Simulation summary

1. Fe2KSbO5 in P2/c: r2SCAN+U heat of formation -1.65 eV/atom
2. Mn7K6Sb3O18 in P-1: r2SCAN+U volumetric mass density 4.38 g/cm³
3. LaSiP3 in P1: r²SCAN net spin moment 0.00 Bohr magnetons per atom
4. SnLa2Te3 in P42/nmc: r2SCAN+rVV10 net spin moment 0.00 Bohr magnetons per atom
5. AgBaGe5 in I-4m2: r²SCAN volume 25.5 Å3/atom
6. NaBe2BO3F2 in C2: HSE06 heat of formation -2.88 eV/atom
7. TlBAs2 in I-42d: r²SCAN heat of formation 0.15 eV/atom
8. Rb2CuVS4 in Fddd: r2SCAN+rVV10 heat of formation -1.21 eV/atom
9. KMg2Zn2P3 in R-3m: HSE06 calculated direct band gap 2.17 eV
10. scheelite-type WBaO4 in I41/a: r²SCAN electronic dielectric permittivity ε_el (r2SCAN meta-GGA) 3.27
11. BaMnRuP2 in P4/mmm: r²SCAN maximum local magnetic moment 3.70 Bohr magnetons, magnetization 0.00 T, absolute value of the spin polarization at E_F 0.0 %, lowest energy among non-FM spin configurations, referenced to FM -503 meV per magnetic atom
12. Mn2Li9N8 in Pmm2: PBE volumetric mass density 2.31 g/cm³, energy relative to the most stable decomposition products 111 meV/atom, cohesive energy (E_coh) 3.79 eV/atom, electronic density of states at the Fermi level N(E_F) 0.35 per eV per atom
13. NiAg2Cl4 in Cmmm: PBE volumetric mass density 4.17 g/cm³, energy relative to the most stable decomposition products 31 meV/atom, cohesive energy (E_coh) 2.75 eV/atom
14. Cu2LiIO6 in C2/m: r²SCAN volume 12.9 Å3/atom
15. Re2NbZr in Fm-3m, (110) slab: r²SCAN specific surface energy 2.85 J/m^2
16. Mn2Ge in I4/mmm: r²SCAN volumetric mass density 6.82 g/cm³, cohesive energy (E_coh) 3.60 eV/atom, electronic density of states at the Fermi level N(E_F) 0.507 per eV per atom
17. MnRb4F6 in P4/mmm: r2SCAN+U heat of formation -2.95 eV/atom
18. CrPdRbF6 in F-43m, element: Pd: PBEsol+U+V (U and V by linear response) highest PBEsol+U+V on-site magnetic moment 2.47 Bohr magnetons
19. Ni3Fe3MgP4 in P-6m2: r²SCAN net spin moment 0.00 Bohr magnetons per atom
20. WLi2O4 in Fd-3m: PBE volume 11.2 Å3/atom [experiment: WLi2O4 (C2/c): volume 10.36 Å³/atom (diffraction)]
21. Rh4MgSbAs2 in P4/mmm: PBE volume 17.8 Å3/atom
22. Fe2Mn2Se5 in Cm: r²SCAN heat of formation -0.53 eV/atom
23. cubic perovskite PbCsF3: HSE06 calculated direct band gap 3.81 eV
24. ZrFe3Ba4O12 in Im-3: r2SCAN+U heat of formation -2.54 eV/atom